Simulation summary

With r2SCAN+D3, we obtain for rhombohedral Bi2Te3 (R-3m) an atomic volume of 35.0 Å³ per atom. Experimentally, Bi2Te3 (R-3m) has a volume of 33.95 Å³/atom (diffraction). Calculations on Th2O2NF (Pmmn) with r²SCAN yield an atomic volume of 15.4 Å³ per atom. With r2SCAN+rVV10, we obtain for TlCaF₃ (C2/m, no. 12) an atomic volume of 17.1 Å³ per atom. With optB86b-vdW, we obtain for CaYSe₄ (P4mm, no. 99) an atomic volume of 23.1 Å³ per atom. With r²SCAN, we obtain for Re₂BeB (Cmcm, no. 63) an atomic volume of 10.7 Å³ per atom. Calculations on Ag₃SbSe₄ (Pmn2₁, no. 31) with r2SCAN+rVV10 yield an atomic volume of 26.1 Å³ per atom. Calculations on B33 HfPt (Cmcm) with r²SCAN yield an atomic volume of 18.7 Å³ per atom. When HfPt (Pm-3m) is measured, the volume is 16.85 Å³/atom (diffraction). Calculations on LuSe₃ (P4/nmm, no. 129) with r2SCAN+rVV10 yield an atomic volume of 22.8 Å³ per atom. With r²SCAN, we obtain for YbAuHg (P6̄2m, no. 189) an atomic volume of 22.9 Å³ per atom. With r²SCAN, we obtain for CaIn₂ (P6₃/mmc, no. 194) an atomic volume of 27.0 Å³ per atom. Calculations on BaCeCl₃F₃ (P6̄, no. 174) with r²SCAN yield an atomic volume of 20.9 Å³ per atom. Calculations on zirconium tritelluride (P2₁/m, no. 11) with vdW-DF3-opt2 yield an atomic volume of 28.9 Å³ per atom. Experiment gives it a volume of 28.95 Å³/atom (293 K, diffraction). Calculations on CaGa (Pm3̄m, no. 221) with r²SCAN yield an atomic volume of 24.3 Å³ per atom. With GGA-PBE, we obtain for Na₃Be₄As₄ (P6̄m2, no. 187) an atomic volume of 20.8 Å³ per atom. With r²SCAN, we obtain for SnNb5Se8 (C2/m) an atomic volume of 21.0 Å³ per atom. With r2SCAN+rVV10, we obtain for beryllium hydroxide (P3̄m1, no. 164) an atomic volume of 6.0 Å³ per atom. As measured, Be(OH)2 (P212121) has a volume of 7.38 Å³/atom (diffraction). Calculations on Tl₆WO₁₂ (R3̄, no. 148) with r²SCAN yield an atomic volume of 13.6 Å³ per atom. With r²SCAN, we obtain for LaTh₂Ni₂ (R3̄m, no. 166) an atomic volume of 26.8 Å³ per atom. Calculations on Cs4SnSiP4 (I222) with r²SCAN yield an atomic volume of 35.5 Å³ per atom. With r2SCAN+rVV10, we obtain for K₂PtSe₂ (Immm, no. 71) an atomic volume of 26.4 Å³ per atom. Calculations on CaPt₂Ga₂ (I4/mmm, no. 139) with GGA-PBEsol yield an atomic volume of 18.7 Å³ per atom. Calculations on Rb2PdH3Br3 (P31m) with r²SCAN yield an atomic volume of 25.2 Å³ per atom. With r²SCAN, we obtain for ScNb₃H₈ (Pm3̄m, no. 221) an atomic volume of 8.1 Å³ per atom. With HSE, we obtain for Ba₇TiSn₆O₂₁ (R3̄, no. 148) an atomic volume of 13.8 Å³ per atom.